{"compound": "rhombohedral ordered Sn0.5Ge0.5S0.5Te0.5", "space_group": "R3m", "system": "-3.6% biaxial strain in the (0001) plane", "method": "B3LYP", "remark": "doubtful: the run may have ended in a false, metastable or unconverged electronic or spin state", "computed band gap [eV]": 0.00}
{"compound": "trigonal ordered Ta0.5Nb0.5N", "space_group": "P3m1", "system": "at 2.5 GPa", "method": "r²SCAN+rVV10", "mean density of states in a window of roughly ±0.4 eV centred on EF [states/eV per atom]": 0.266}
{"compound": "monoclinic PbSnS2", "space_group": "Cm", "observed": "PbSnS2 (teallite, Pnma): density 6.36 g/cm³ (measured specific gravity)", "method": "rev-vdW-DF2", "lattice parameter a [Å]": 21.63, "lattice parameter b [Å]": 4.164, "lattice parameter c [Å]": 7.215, "theoretical density [g cm⁻³]": 6.343, "mean nearest-neighbor separation [Å]": 2.909, "β angle of the conventional unit cell [degrees]": 109.5}
{"compound": "trigonal GaYBN3", "space_group": "P3m1", "method": "PBEsol0", "computed lowest direct bandgap [eV]": 3.391}
{"compound": "hexagonal InBN2", "space_group": "P-6m2", "method": "DFT-LDA", "V/N [Å³ per atom]": 11.3}
{"compound": "Sn2SSe3", "space_group": "P-3m1", "system": "at 0.5 GPa", "method": "r²SCAN+D3(BJ)", "relative change in volume ΔV/V0 [%]": -1.780}
{"compound": "C", "system": "2D form", "method": "revTPSS", "E_vac − EF [eV]": 4.15}
{"compound": "SbAlNP", "space_group": "R3m", "system": "on the lattice of GaAlNP", "method": "DFT-LDA", "mean density of states in a window of roughly ±0.2 eV centred on EF [states/eV per atom]": 0.394, "avg. Fermi velocity vF [10⁵ m/s]": 5.451}
{"compound": "BaSr2Ti3O9", "space_group": "P4/mmm", "system": "+1.6% biaxial strain in the (001) plane, other dimensions held", "method": "rigid-ion Morse (force field)", "strain energy per atom [meV per atom]": 6.936, "half-trace of the in-plane stress tensor (compression negative) [GPa]": 5.396}
{"compound": "monoclinic Pt3NiGe2Si2", "space_group": "Pm", "system": "-3% biaxial strain in the (001) plane", "method": "DFT (PBEsol)", "maximum first-shell Pt–neighbour separation r_max [Å]": 2.963, "lattice strain perpendicular to the (001) planes [%]": 3.608}
{"compound": "CsRbSnI6", "space_group": "F-43m", "method": "optB88-vdW", "remark": "doubtful", "polycrystalline P-wave velocity [km/s]": 2.162, "shear sound speed (polycrystalline) [km/s]": 0.949, "Debye temperature from elastic wave velocities [K]": 90.69}
{"compound": "rhombohedral GeSb2SeTe3", "space_group": "R3m", "system": "-0.5% biaxial strain in the (0001) plane", "method": "rVV10", "V/N [Å³ per atom]": 31.2}
{"compound": "trigonal ordered GaTe0.5Se0.5", "space_group": "P-3m1", "system": "+1.5% uniaxial strain along [1-100]", "observed": "GaTe0.5Se0.5 (alloy, monoclinic, C2/m): band gap 1.8 eV (nanostructure, photoluminescence)", "method": "PBE0", "computed band gap [eV]": 1.69}
{"compound": "WC-type NbN", "space_group": "P-6m2", "system": "+0.5% uniaxial strain along [0001]", "method": "WC", "mean density of states in a window of roughly ±0.2 eV centred on EF [states/eV per atom]": 0.115}
{"compound": "monoclinic ordered Sn0.5Si0.5O2", "space_group": "P2_1", "system": "at 5 GPa", "method": "DFT (PBEsol)", "maximum first-shell Si–neighbour separation r_max [Å]": 1.711, "relative change in volume ΔV/V0 [%]": -20.42}
{"compound": "CuO", "space_group": "P42/mmc", "method": "DFT-LDA", "wavenumber of the lowest-lying optical phonon at the Brillouin zone centre (negative if imaginary) [cm⁻¹]": 165.1}